Calculated properties

Task: estimate the Stillinger-Weber (force field) result for HgCd4Te5 (I-4).
Answer: Hill-averaged shear modulus G_H 18.73 GPa, E_VRH 49.00 GPa, elastic stiffness constant C11 64.65 GPa, elastic stiffness constant C12 30.13 GPa, elastic stiffness constant C13 32.91 GPa and elastic stiffness constant C33 61.86 GPa

Task: estimate the MS2 result for Co4Al3Ti (Im-3m) (remark: doubtful: it includes the strain energy of another functional's geometry).
Answer: formation energy per atom -0.6 eV atom⁻¹

Task: estimate the PET-OMAD-S (machine-learned potential) result for BiGaBa (P3m1).
Answer: formation energy per atom -0.6 eV atom⁻¹

Task: estimate the revTPSS result for PtPdCa2 (Fm-3m).
Answer: near-Fermi-level density of states (DOS, window half-width ≈ 0.2 eV) 0.260 states/eV per atom

Q: What does r2SCAN+rVV10 give for SnPbCa2O6 (P21/c)?
A: The average volume per atom is 13 Å³ per atom.

Task: estimate the GGA-PBEsol result for HgSnSrO2Br2 (Cm) (same cell size and shape as SrSnHgO2Cl2).
Answer: lowest zone-center optical phonon frequency (negative if imaginary) 56.37 1/cm, mean clamped-ion dielectric constant 5.640 and static refractive index n(0) averaged over directions 2.375

Q: What does PET-MAD-S 1.6 (machine-learned potential) give for GaBiAg2Se4 (I-4)?
A: The average volume per atom is 28 Å³ per atom.

Task: estimate the GGA-PBEsol result for ZrTi3 (Cmmm) (same cell size and shape as Sc3Zr).
Answer: net magnetic moment μ 0.0 Bohr magnetons per atom

Task: estimate the GGA-PBEsol result for AlV3 (P4/mmm).
Answer: average volume per atom 14 Å³ per atom

Q: What does GGA-PBEsol give for InVTa (Imma)?
A: The formation energy per atom is 0.2 eV atom⁻¹.

Task: estimate the GGA-PBEsol result for Cu2Zr2Si2AsP (P4mm).
Answer: formation energy per atom -0.8 eV atom⁻¹

In the lab, unstrained FeCaOS (P63mc) shows a volume of 17.29 Å³/atom (293 K, diffraction).
Q: What does PET-OMat-S+D3(BJ) (machine-learned potential) give for FeCaOS (P21) (+1.2% biaxial strain parallel to (100))?
A: The average volume per atom is 18 Å³ per atom.